First-principles data

Bi2Sb2Se3Te3 in R3m, I substituting for Te (site 2 of 3), 11.1% I / rVV10 / lattice parameter a 4.347 Å / c 59.70 Å / average nearest-neighbor distance at the 3-coordinate dopant site 3.257 Å / relative change in volume per atom 1.751 %
HfTi₃CN₃ in P4/mmm / PBE / lattice parameter a 4.349 Å / c 4.389 Å
NiPtGe₂ in Pmc2₁ / PBE / lattice parameter a 3.606 Å / b 6.067 Å / c 5.583 Å / crystallographic density Dx 10.85 g/cm3 / mean NN distance 2.424 Å / closest atom–atom distance 2.409 Å
ZrHfCN in R3m / r²SCAN / lattice parameter a 3.260 Å / c 16.01 Å
willemite-II Si₃N₄ / PBEsol / lattice parameter a 6.451 Å
SiGe in I212121, In substituting for Si (site 2 of 2), 1 in 16 / r²SCAN / lattice parameter a 5.560 Å / b 5.560 Å / c 11.25 Å / average nearest-neighbor distance at the 4-coordinate dopant site 2.563 Å / relative change in volume per atom 1.886 %
Ga₂TeSe, two-dimensional crystal / r²SCAN / lattice parameter a 3.936 Å / mean NN distance 2.504 Å / thickness between the outermost atoms 4.836 Å / average distance between Te and its 3 nearest neighbours 2.628 Å
Nb₂CP in P6₃/mmc, Sc_Nb center, sublattice concentration 1/16 / r²SCAN / lattice parameter a 3.309 Å / c 11.56 Å / average nearest-neighbor distance at the 3-coordinate dopant site 2.270 Å / relative change in volume per atom 0.438 %
ZnGePAs in R3m / PBEsol / lattice parameter a 3.919 Å / c 19.11 Å / crystallographic density Dx 4.780 g/cm3 / mean NN distance 2.347 Å / closest atom–atom distance 2.286 Å
CuNb in P6₃/mmc / PBEsol / lattice parameter a 3.976 Å / c 4.663 Å / crystallographic density Dx 8.138 g/cm3 / mean NN distance 2.453 Å / closest atom–atom distance 2.331 Å
ZnCd₃Se₄ in P3m1, Ga_Cd center (site 1 of 3), sublattice concentration 1/12 / PBEsol / lattice parameter a 4.205 Å / c 13.86 Å / average nearest-neighbor distance at the 4-coordinate dopant site 2.507 Å / relative change in volume per atom -0.139 %
CoFeTe₂, two-dimensional crystal, in-plane strain εxx = εyy = +0.75% / PBEsol (remark: doubtful) / lattice parameter a 3.791 Å / thickness between the outermost atoms 3.148 Å
Sc2InGaN4 in Cmmm / PBE / lattice parameter a 6.373 Å / b 9.174 Å / c 3.165 Å / crystallographic density Dx 5.931 g/cm3 / mean NN distance 2.210 Å / average distance between Ga and its 6 nearest neighbours 2.196 Å
K5CuSb2 in R-3m / PBEsol / lattice parameter a 5.894 Å / c 27.87 Å / crystallographic density Dx 2.985 g/cm3 / mean NN distance 3.138 Å / average distance between K and its 7 nearest neighbours 3.635 Å
Sr2MgH6 in P-3m1 / PBEsol / lattice parameter a 5.412 Å / c 4.148 Å / crystallographic density Dx 3.244 g/cm3 / mean NN distance 2.074 Å / closest atom–atom distance 1.944 Å [measured: a = 5.561, c = 4.171 Å (293 K, powder diffraction)]
AlGaP₂ in P3m1, Cd_Ga center, sublattice concentration 1/9 / PBE / lattice parameter a 3.897 Å / c 6.416 Å / average nearest-neighbor distance at the 4-coordinate dopant site 2.534 Å / relative change in volume per atom 1.126 %